DFT results

As measured, unstrained NbOCl3 (P-421m) has a = 10.896, c = 3.948 Å (X-ray diffraction).
Task: estimate the r2SCAN+D3(BJ) result for NbOCl<sub>3</sub> [P-42<sub>1</sub>m] (+3.6% strain applied along the [100] axis) (remark: doubtful).
Answer: lattice parameter c 3.877 Å, ⟨d<sub>NN</sub>⟩ 2.135 Å, minimum first-shell coordination distance d<sub>min</sub> of Nb 1.784 Å and longest Nb bond length in the first coordination shell 1.784 Å

In the lab, unstrained MoP (WC type, P-6m2) shows a = 3.23, c = 3.2 Å. In the lab, unstrained MoP (hexagonal, P-6m2) shows a density of 7.34 g/cm³ (298 K).
Q: What does DFT-PBE give for hexagonal MoP (-3% (10-10) biaxial strain)?
A: The lattice parameter c is 3.099 Å, the ρ<sub>calc</sub> is 7.507 g/cm3, the ⟨d<sub>NN</sub>⟩ is 2.421 Å, the minimum first-shell coordination distance d<sub>min</sub> of Mo is 2.421 Å, the longest Mo bond length in the first coordination shell is 2.442 Å and the perpendicular strain ε<sub>⊥</sub> along the (10-10) normal is 2.661 %.

Q: What does DFT-PBE give for CoNiC₂O₆ [R3̄] ((101̄0)-plane biaxial strain: +1.6%)?
A: The lattice parameter c is 15.20 Å, the ρ<sub>calc</sub> is 4.121 g/cm3, the ⟨d<sub>NN</sub>⟩ is 1.460 Å, the minimum first-shell coordination distance d<sub>min</sub> of Ni is 2.089 Å, the longest Ni bond length in the first coordination shell is 2.134 Å and the perpendicular strain ε<sub>⊥</sub> along the (10-10) normal is -1.111 %.

When TiAl (tetragonal P4/mmm) is measured, a = 2.831, c = 4.067 Å (phase in multiphase Ta-doped Ti-Al alloy, XRD Rietveld refinement). When unstrained TiAl (γ, P4/mmm) is measured, the density is 3.83 g/cm³.
Q: What does DFT-PBEsol give for gamma-TiAl (-1% strain applied along the [100] axis)?
A: The lattice parameter c is 4.061 Å, the ρ<sub>calc</sub> is 3.953 g/cm3, the ⟨d<sub>NN</sub>⟩ is 2.768 Å, the minimum first-shell coordination distance d<sub>min</sub> of Al is 2.768 Å, the longest Al bond length in the first coordination shell is 2.827 Å and the mean transverse strain ε<sub>trans</sub> is 0.270 %.

Q: What does DFT (r2SCAN) give for In<sub>3</sub>Ga<sub>2</sub>As<sub>5</sub> [R3m] (-0.8% (11-20) biaxial strain)?
A: The lattice parameter c is 51.12 Å, the ρ<sub>calc</sub> is 5.499 g/cm3, the ⟨d<sub>NN</sub>⟩ is 2.516 Å, the minimum first-shell coordination distance d<sub>min</sub> of In is 2.591 Å, the longest In bond length in the first coordination shell is 2.631 Å and the perpendicular strain ε<sub>⊥</sub> along the (11-20) normal is 0.534 %.

Task: estimate the DFT (r2SCAN) result for Mg<sub>2</sub>GaVP<sub>4</sub> [I-4] (-1% (100) biaxial strain).
Answer: lattice parameter c 10.63 Å, ρ<sub>calc</sub> 2.783 g/cm3, ⟨d<sub>NN</sub>⟩ 2.343 Å, minimum first-shell coordination distance d<sub>min</sub> of Mg 2.551 Å, longest Mg bond length in the first coordination shell 2.560 Å and perpendicular strain ε<sub>⊥</sub> along the (100) normal 1.242 %

Q: What does DFT-PBE give for Sr<sub>2</sub>TiRuO<sub>6</sub> [I4/m] (-2% (110) biaxial strain)?
A: The lattice parameter c is 7.730 Å, the ρ<sub>calc</sub> is 5.855 g/cm3, the ⟨d<sub>NN</sub>⟩ is 2.091 Å, the minimum first-shell coordination distance d<sub>min</sub> of O is 1.916 Å, the longest O bond length in the first coordination shell is 2.001 Å and the perpendicular strain ε<sub>⊥</sub> along the (110) normal is 1.404 %.

Experiment gives unstrained AuCuSn2 (P-3m1) a = 4.26, c = 5.269 Å (single crystal, X-ray diffraction).
Q: What does DFT-PBEsol give for AuCuSn<sub>2</sub> [P-3m1] (+3% (10-10) biaxial strain)?
A: The lattice parameter c is 5.391 Å, the ρ<sub>calc</sub> is 9.929 g/cm3, the ⟨d<sub>NN</sub>⟩ is 2.703 Å, the minimum first-shell coordination distance d<sub>min</sub> of Sn is 2.711 Å, the longest Sn bond length in the first coordination shell is 2.849 Å and the perpendicular strain ε<sub>⊥</sub> along the (10-10) normal is -3.278 %.

Experimentally, unstrained AgTaN2 (R-3m) has a = 3.141, c = 18.81 Å (powder).
Task: estimate the DFT (r2SCAN) result for delafossite AgTaN<sub>2</sub> [R-3m] (+0.5% (11-20) biaxial strain).
Answer: lattice parameter c 19.00 Å, ρ<sub>calc</sub> 9.692 g/cm3, ⟨d<sub>NN</sub>⟩ 2.102 Å, minimum first-shell coordination distance d<sub>min</sub> of Ag 2.111 Å, longest Ag bond length in the first coordination shell 2.111 Å and perpendicular strain ε<sub>⊥</sub> along the (11-20) normal -0.249 %

Q: What does DFT-PBE give for TiHfCN [R3m] (-0.5% uniaxial strain along [11-20])?
A: The lattice parameter c is 15.41 Å, the ρ<sub>calc</sub> is 9.505 g/cm3, the ⟨d<sub>NN</sub>⟩ is 2.203 Å, the minimum first-shell coordination distance d<sub>min</sub> of Hf is 2.252 Å, the longest Hf bond length in the first coordination shell is 2.261 Å and the mean transverse strain ε<sub>trans</sub> is 0.106 %.

Experimentally, InI3O9 (P63) has a = 9.541, c = 5.266 Å (293 K, diffraction).
Task: estimate the DFT-PBEsol result for α-InI<sub>3</sub>O<sub>9</sub> (remark: doubtful).
Answer: lattice parameter c 5.179 Å

Q: What does DFT-PBE give for TiSi<sub>4</sub>C<sub>5</sub> [R3m] (-2.4% (11-20) biaxial strain)?
A: The lattice parameter c is 38.01 Å, the ρ<sub>calc</sub> is 3.444 g/cm3, the ⟨d<sub>NN</sub>⟩ is 1.878 Å, the minimum first-shell coordination distance d<sub>min</sub> of Ti is 1.958 Å, the longest Ti bond length in the first coordination shell is 2.032 Å and the perpendicular strain ε<sub>⊥</sub> along the (11-20) normal is 1.200 %.

Experimentally, unstrained Sr2TiO4 (I4/mmm) has a density of 4.7 g/cm³. Experimentally, unstrained Sr2TiO4 (tetragonal Ruddlesden-Popper n=1, I4/mmm) has a = 3.89, c = 12.609 Å (ceramic, powder XRD).
Q: What does DFT (r2SCAN) give for Ruddlesden-Popper Sr<sub>2</sub>TiO<sub>4</sub> [I4/mmm] (-0.75% (100) biaxial strain)?
A: The lattice parameter c is 12.49 Å, the ρ<sub>calc</sub> is 5.064 g/cm3, the ⟨d<sub>NN</sub>⟩ is 2.096 Å, the minimum first-shell coordination distance d<sub>min</sub> of Ti is 1.930 Å, the longest Ti bond length in the first coordination shell is 1.979 Å and the perpendicular strain ε<sub>⊥</sub> along the (100) normal is 0.446 %.

Q: What does DFT-PBE give for SrPbTi<sub>2</sub>O<sub>6</sub> [I4mm] (remark: doubtful)?
A: The lattice parameter c is 8.394 Å and the ⟨d<sub>NN</sub>⟩ (Pb site, 12-fold coordination) is 2.859 Å.

Q: What does DFT-PBE give for Sr₂RuSnO₆ [I4/m] (-2.4% uniaxial deformation along [100]) (remark: not the ground state)?
A: The lattice parameter c is 8.248 Å, the ρ<sub>calc</sub> is 6.240 g/cm3, the ⟨d<sub>NN</sub>⟩ is 2.128 Å, the minimum first-shell coordination distance d<sub>min</sub> of O is 2.004 Å, the longest O bond length in the first coordination shell is 2.120 Å and the mean transverse strain ε<sub>trans</sub> is 0.710 %.

Task: estimate the DFT-PBE result for NaLiTaNbO<sub>6</sub> [R3] (+0.5% strain applied along the [1-100] axis).
Answer: lattice parameter c 13.92 Å, ρ<sub>calc</sub> 5.666 g/cm3, ⟨d<sub>NN</sub>⟩ 1.982 Å, minimum first-shell coordination distance d<sub>min</sub> of O 1.898 Å, longest O bond length in the first coordination shell 2.333 Å and mean transverse strain ε<sub>trans</sub> -0.111 %

Experimentally, Ba2RuO4 (K2NiF4 type, I4/mmm) has a = 3.99, c = 13.43 Å (powder, synthesised at 65 kbar and 1200 C, x-ray diffraction).
Task: estimate the DFT-PBEsol result for K2NiF4-type Ba<sub>2</sub>RuO<sub>4</sub> (+2% strain applied along the [100] axis).
Answer: lattice parameter c 13.34 Å, ρ<sub>calc</sub> 6.993 g/cm3, ⟨d<sub>NN</sub>⟩ 2.194 Å, minimum first-shell coordination distance d<sub>min</sub> of Ba 2.670 Å, longest Ba bond length in the first coordination shell 2.801 Å and mean transverse strain ε<sub>trans</sub> -0.735 %

Task: estimate the DFT-PBEsol result for Sc2AgCuCl8 [P-4] (+4.5% biaxial strain in the (110) plane).
Answer: lattice parameter c 11.07 Å, ρ<sub>calc</sub> 2.608 g/cm3, ⟨d<sub>NN</sub>⟩ 2.335 Å, minimum first-shell coordination distance d<sub>min</sub> of Sc 2.343 Å, longest Sc bond length in the first coordination shell 2.354 Å and perpendicular strain ε<sub>⊥</sub> along the (110) normal -3.910 %

Task: estimate the DFT-PBE result for Ge<sub>3</sub>Si [P-4m2] (+0.75% strain applied along the [100] axis).
Answer: lattice parameter c 5.668 Å, ρ<sub>calc</sub> 4.422 g/cm3, ⟨d<sub>NN</sub>⟩ 2.455 Å, minimum first-shell coordination distance d<sub>min</sub> of Ge 2.443 Å, longest Ge bond length in the first coordination shell 2.490 Å and mean transverse strain ε<sub>trans</sub> -0.140 %

Q: What does PBE+D3(BJ) give for AlBNAs [P-6m2] (+2% strain applied along the [11-20] axis)?
A: The lattice parameter c is 6.471 Å, the ρ<sub>calc</sub> is 3.494 g/cm3, the ⟨d<sub>NN</sub>⟩ is 1.884 Å, the minimum first-shell coordination distance d<sub>min</sub> of B is 1.884 Å, the longest B bond length in the first coordination shell is 1.897 Å and the mean transverse strain ε<sub>trans</sub> is -0.448 %.

Q: What does DFT-PBE give for CdZnSn<sub>2</sub>Sb<sub>4</sub> [I-4] (-1% strain applied along the [100] axis)?
A: The lattice parameter c is 13.05 Å, the ρ<sub>calc</sub> is 5.459 g/cm3, the ⟨d<sub>NN</sub>⟩ is 2.751 Å, the minimum first-shell coordination distance d<sub>min</sub> of Cd is 2.834 Å, the longest Cd bond length in the first coordination shell is 2.835 Å and the mean transverse strain ε<sub>trans</sub> is 0.351 %.

Task: estimate the DFT-PBE result for MgZnO<sub>2</sub> [P3m1] (+1% (10-10) biaxial strain).
Answer: lattice parameter c 5.260 Å, ρ<sub>calc</sub> 4.073 g/cm3, ⟨d<sub>NN</sub>⟩ 2.001 Å, minimum first-shell coordination distance d<sub>min</sub> of Zn 2.014 Å, longest Zn bond length in the first coordination shell 2.016 Å and perpendicular strain ε<sub>⊥</sub> along the (10-10) normal -0.981 %

Q: What does DFT (LDA) give for MgCd<sub>2</sub>Zn<sub>3</sub>Se<sub>6</sub> [P31m] (+1.2% strain applied along the [1-100] axis)?
A: The lattice parameter c is 6.711 Å, the ρ<sub>calc</sub> is 5.293 g/cm3, the ⟨d<sub>NN</sub>⟩ is 2.455 Å, the minimum first-shell coordination distance d<sub>min</sub> of Cd is 2.569 Å, the longest Cd bond length in the first coordination shell is 2.597 Å and the mean transverse strain ε<sub>trans</sub> is -0.398 %.

Q: What does DFT-PBEsol give for Mn<sub>2</sub>Co<sub>5</sub>Pt [P4/mmm] (remark: doubtful)?
A: The lattice parameter c is 13.77 Å.